Within rev-vdW-DF2, tetragonal Cd₄PbSeTe₄ (#139) is found to have a mean density of states in a window of roughly ±0.2 eV centred on E_F of 0.379 states/eV per atom. Within SOGGA, tetragonal Al₃AuLa (#107) is found to have a mean density of states in a window of roughly ±0.2 eV centred on E_F of 0.247 states/eV per atom, a direction-averaged Drude plasma frequency of 4.137 eV, an intraband plasma frequency ω_p (E ∥ ab) of 4.246 eV, an intraband plasma frequency ω_p (E ∥ c) of 3.908 eV, a ρ × λ (directional average) of 21.90 10⁻¹⁶ Ω m² and a bulk resistivity × MFP, basal plane of 21.37 10⁻¹⁶ Ω m². tetragonal AgNbZr₂ (#123) was studied in DFT (r2SCAN), where its mean density of states in a window of roughly ±0.2 eV centred on E_F equals 0.993 states/eV per atom, its average Fermi velocity equals 3.586 10⁵ m/s, its direction-averaged Drude plasma frequency equals 4.763 eV, its intraband plasma frequency ω_p (E ∥ ab) equals 4.921 eV, its intraband plasma frequency ω_p (E ∥ c) equals 4.430 eV and its ρ × λ (directional average) equals 9.621 10⁻¹⁶ Ω m². Ti2In (P63/mmc) was studied in HISS, where its mean density of states in a window of roughly ±0.2 eV centred on E_F equals 0.584 states/eV per atom. trigonal Sn₂AlYMg (#156) was studied in DFT (PBEsol), where its mean density of states in a window of roughly ±0.2 eV centred on E_F equals 0.203 states/eV per atom, its Hill shear modulus equals 28.96 GPa, its E_VRH equals 74.34 GPa, its single-crystal elastic constant C11 equals 98.92 GPa, its single-crystal elastic constant C12 equals 40.93 GPa and its single-crystal elastic constant C13 equals 36.70 GPa. cubic Pd (palladium) (#225) (biaxially strained by -1.5% in the (111) plane) was studied in TPSS, where its mean density of states in a window of roughly ±0.2 eV centred on E_F equals 2.128 states/eV per atom, its average Fermi velocity equals 3.000 10⁵ m/s, its direction-averaged Drude plasma frequency equals 7.499 eV, its intraband plasma frequency ω_p (E ∥ ab) equals 7.723 eV, its intraband plasma frequency ω_p (E ∥ c) equals 7.030 eV and its ρ × λ (directional average) equals 4.198 10⁻¹⁶ Ω m². In experiments on unstrained Pd (Fm-3m), the plasma energy is 6.5 eV (crystalline, Drude range up to 0.16 eV, damping 0.16 eV, optical) and the plasma energy is 5.46 eV (Drude fit by eye to infrared optical constants). Within DFT (PBEsol), orthorhombic Sc₃Sb₂S (#71) (in the unit cell of Sc₃As₂S) is found to have a mean density of states in a window of roughly ±0.2 eV centred on E_F of 0.334 states/eV per atom. tetragonal AgY₄La (#123) was studied in SG4, where its mean density of states in a window of roughly ±0.2 eV centred on E_F equals 1.567 states/eV per atom. Within hybrid DFT (HSE06), tetragonal Ag₃Sc₂Ba (#123) (in the unit cell of BaY₂Ag₃) is found to have a mean density of states in a window of roughly ±0.2 eV centred on E_F of 0.877 states/eV per atom. tetragonal Zn₃AuPd₂ (#123) (under an applied pressure of 5 GPa) was studied in hybrid DFT (HSE06), where its mean density of states in a window of roughly ±0.2 eV centred on E_F equals 0.198 states/eV per atom. orthorhombic Rh₂Re (#71) was studied in DFT-LDA, where its mean density of states in a window of roughly ±0.2 eV centred on E_F equals 0.912 states/eV per atom and its average Fermi velocity equals 4.465 10⁵ m/s. Within r2SCAN+rVV10, hexagonal SnAuSr (#194) (in the unit cell of BaAuSn) is found to have a mean density of states in a window of roughly ±0.2 eV centred on E_F of 0.779 states/eV per atom. Within r2SCAN+D3(BJ), Pt3SSe2Te3 (P3m1) (+3% uniaxial strain along [1-100]) (remark: doubtful) is found to have a mean density of states in a window of roughly ±0.2 eV centred on E_F of 0.294 states/eV per atom. Ni3Sn (I4/mmm) was studied in HISS, where its mean density of states in a window of roughly ±0.2 eV centred on E_F equals 0.318 states/eV per atom and its average Fermi velocity equals 7.948 10⁵ m/s. Within rev-vdW-DF2, orthorhombic Ru₂V (#71) is found to have a mean density of states in a window of roughly ±0.2 eV centred on E_F of 1.382 states/eV per atom and an average Fermi velocity of 3.303 10⁵ m/s. cubic NbTiK₂O₆ (#225) was studied in SCAN, where its mean density of states in a window of roughly ±0.2 eV centred on E_F equals 0.477 states/eV per atom. Within r2SCAN-L, orthorhombic IrAl₂ (#47) (in the unit cell of Al₂Cu) (remark: doubtful: it relaxed to a cell whose proportions differ from the given one's by over 8%) is found to have a mean density of states in a window of roughly ±0.2 eV centred on E_F of 0.334 states/eV per atom. Within DFT-LDA, NiGaAs (F-43m) is found to have a mean density of states in a window of roughly ±0.2 eV centred on E_F of 0.321 states/eV per atom and an average Fermi velocity of 7.073 10⁵ m/s. Within r2SCAN+SOC, tetragonal TaCaGe (#129) is found to have a mean density of states in a window of roughly ±0.2 eV centred on E_F of 0.478 states/eV per atom. orthorhombic CuSrO₂ (applied [010]–[001] shear of +1.2%) was studied in HSE12s, where its mean density of states in a window of roughly ±0.2 eV centred on E_F equals 0.131 states/eV per atom, its E_strain equals 0.528 meV atom⁻¹ and its tangential stress equals 0.998 GPa. Within r2SCAN+D4+SOC, monoclinic InB₃Sb₄ (#8) is found to have a mean density of states in a window of roughly ±0.2 eV centred on E_F of 0.076 states/eV per atom. monoclinic NbZr₃Si₄ (#6) was studied in DFT (PBEsol), where its mean density of states in a window of roughly ±0.2 eV centred on E_F equals 0.406 states/eV per atom, its Hill shear modulus equals 102.0 GPa, its E_VRH equals 253.0 GPa, its polycrystalline Poisson's ratio ν (Hill average) equals 0.240, its longitudinal wave velocity of the polycrystalline aggregate equals 7.078 km/s and its S-wave velocity of the polycrystalline material equals 4.139 km/s. Within WC, orthorhombic Ir₂Ti (#65) is found to have a mean density of states in a window of roughly ±0.2 eV centred on E_F of 0.594 states/eV per atom. Within r2SCAN+D3(BJ)-ATM, AuAg2In (I4/mmm) is found to have a mean density of states in a window of roughly ±0.2 eV centred on E_F of 0.275 states/eV per atom and an average Fermi velocity of 12.04 10⁵ m/s. hexagonal Nb₂CSi (#194) was studied in HSE12, where its mean density of states in a window of roughly ±0.2 eV centred on E_F equals 0.252 states/eV per atom, its Hill shear modulus equals 126.7 GPa, its E_VRH equals 322.0 GPa, its single-crystal elastic constant C11 equals 335.1 GPa, its single-crystal elastic constant C12 equals 165.1 GPa and its single-crystal elastic constant C13 equals 180.1 GPa. tetragonal CuAuZr₂ (#123) was studied in AM05, where its mean density of states in a window of roughly ±0.2 eV centred on E_F equals 1.159 states/eV per atom and its average Fermi velocity equals 2.640 10⁵ m/s. orthorhombic AuPtRhMg (#47) was studied in hybrid DFT (HSE06), where its mean density of states in a window of roughly ±0.2 eV centred on E_F equals 0.682 states/eV per atom, its average Fermi velocity equals 4.885 10⁵ m/s, its Hill shear modulus equals 61.64 GPa, its E_VRH equals 164.9 GPa, its polycrystalline Poisson's ratio ν (Hill average) equals 0.338 and its longitudinal wave velocity of the polycrystalline aggregate equals 4.236 km/s. Within OFR2, Mg2Y (I4/mmm) is found to have a mean density of states in a window of roughly ±0.2 eV centred on E_F of 0.907 states/eV per atom and an average Fermi velocity of 4.287 10⁵ m/s. tetragonal Ga₂Ir₂Gd (#139) was studied in DFT (r2SCAN), where its mean density of states in a window of roughly ±0.2 eV centred on E_F equals 0.451 states/eV per atom, its spin polarization near the Fermi level equals -12.57 %, its Hill shear modulus equals 59.81 GPa, its E_VRH equals 157.8 GPa, its single-crystal elastic constant C11 equals 217.2 GPa and its single-crystal elastic constant C12 equals 107.4 GPa. Within DFT (r2SCAN), tetragonal Nb₂TiYGe₂ (#99) (in the unit cell of YScNb₂Ge₂) is found to have a mean density of states in a window of roughly ±0.2 eV centred on E_F of 0.824 states/eV per atom, a direction-averaged Drude plasma frequency of 3.019 eV, an intraband plasma frequency ω_p (E ∥ ab) of 3.265 eV, an intraband plasma frequency ω_p (E ∥ c) of 2.453 eV, a ρ × λ (directional average) of 16.68 10⁻¹⁶ Ω m² and a bulk resistivity × MFP, basal plane of 14.49 10⁻¹⁶ Ω m². rhombohedral Zn₂Sn₂SeTe₃ (#160) was studied in r2SCAN+rVV10+SOC, where its mean density of states in a window of roughly ±0.2 eV centred on E_F equals 0.087 states/eV per atom. LaCoAl (C2/m) was studied in hybrid DFT (HSE06), where its mean density of states in a window of roughly ±0.2 eV centred on E_F equals 0.376 states/eV per atom.